First-principles data

With PBEsol, we obtain for Nb3MoO6 [R3] (remark: doubtful) a ΔE_f of -2.20 eV/atom.
Calculations on a (110) slab of tetragonal PtPd [I41/amd] (t_film = 7.0 Å) with PBE yield a vacuum work function of 4.90 eV.
Calculations on a (100) slab of orthorhombic GaAlO3 [Pmn21] (t_film = 7.7 Å) with PBE+D3(BJ) (remark: doubtful: it includes the strain energy of another functional's geometry) yield a surface energy of 1.25 J/m2.
Calculations on antiperovskite Ca3NBi [Pm-3m] with PET-OMAD-S (machine-learned potential) yield a mean atomic volume of 22.7 Å³ per atom. Measurements on it find a volume of 23.36 Å³/atom (diffraction).
Calculations on orthorhombic GeSiO4 [Pmn21] with PBE (remark: doubtful: it includes the strain energy of another functional's geometry) yield a ΔE_f of -1.97 eV/atom.
With LDA, we obtain for orthorhombic NiRu3GeSi [Pmn21] (remark: doubtful: it includes the strain energy of another functional's geometry) an alloy formation enthalpy from the Pmn21 parent compounds Ni4GeSi and Ru4GeSi of 45.51 meV per atom.
With PBEsol, we obtain for a (0001) slab of rhombohedral Li5Sn2 [R-3m] (t_film = 6.6 Å) a vacuum work function of 2.81 eV.
With PBE, we obtain for a (111) slab of AuCu3-type MgPd3 (t_film = 6.8 Å) a density of states within about 0.2 eV of the Fermi energy of 1.132 states/eV per atom.
Calculations on a (11-20) slab of rhombohedral NaTaO3 [R3c] (t_film = 8.2 Å) with PBEsol yield an EA of 3.65 eV.
With GFN1-xTB (tight binding), we obtain for monoclinic Ge3Sn4Si [Cm] a mean atomic volume of 29.2 Å³ per atom.
Calculations on monoclinic Bi2Sb2Se3TeS2 [Pm] with PBE+D3(BJ) yield a mean separation ⟨d⟩ between tellurium and its 3 closest neighbors of 3.010 Å and a mean separation ⟨d⟩ between sulfur and its 3 closest neighbors of 2.706 Å.
Calculations on rhombohedral ScIn2GaO6 [R3] with revTPSS yield a computed widest band gap in the vicinity of the Fermi level of 2.194 eV and a computed electronic gap between occupied and empty levels of 2.194 eV.
Calculations on a (11-20) slab of ferroelectric LiTaO3 [R3c] (t_film = 7.7 Å) with rVV10 yield a computed E_g of 3.10 eV. Experiment gives bulk LiTaO3 (R3c) a band gap of 4.7 eV.
Calculations on Mo_Al (site 3 of 3) in rhombohedral Al3GaO6 [R3] (1-in-12 replacement) with SCAN yield a total spin moment per cell of 3 Bohr magnetons and a largest on-site spin moment of 2.542 Bohr magnetons.
Calculations on monoclinic VSeO4 [P21/c] with SCAN yield a computed electronic gap between occupied and empty levels of 1.244 eV.
Calculations on trigonal Ga2AlAs3 [P3m1] with HSE06 yield a computed widest band gap in the vicinity of the Fermi level of 1.388 eV and a computed electronic gap between occupied and empty levels of 1.388 eV.
Calculations on trigonal Sn2CuAu [P-3m1] with r2SCAN (remark: doubtful: it includes the strain energy of another functional's geometry) yield an alloy formation enthalpy from the P63/mmc parent compounds SnCu and SnAu of -18.67 meV per atom.
Calculations on Y_Zr (4-fold site) in tetragonal HfZr3O8 [P-42m] (16.7% Y-doped) with HSEsol yield a computed widest band gap in the vicinity of the Fermi level of 5.446 eV, a computed electronic gap between occupied and empty levels of 0.000 eV, a total spin moment per cell of 1 Bohr magnetons and a largest on-site spin moment of 0.074 Bohr magnetons.
With revTPSS, we obtain for a (100) slab of tetragonal Al2AsSb [P-4m2] (t_film = 6.4 Å) (remark: doubtful) a vacuum work function of 4.97 eV.
Calculations on Cl substituting for S in TaMoS2Se2 [P-6m2] (1 in 8) with r2SCAN+D3(BJ) yield a substitution energy of -0.69 eV.
Calculations on orthorhombic WMo2 [Fmmm] with PW91 yield a ΔE_f of 0.00 eV/atom.
With PBEsol, we obtain for a (11-20) slab of trigonal Ga2AlP3 [P3m1] (t_film = 3.9 Å) an EA of 3.84 eV.
Calculations on monoclinic Nb2W2S3Se4Te [Cm] with r2SCAN+rVV10 yield a computed E_g of 0.00 eV.
With r2SCAN, we obtain for orthorhombic Nb2SnWS4Se4 [Pmm2] (remark: doubtful: it includes the strain energy of another functional's geometry) a ΔE_f of -0.65 eV/atom.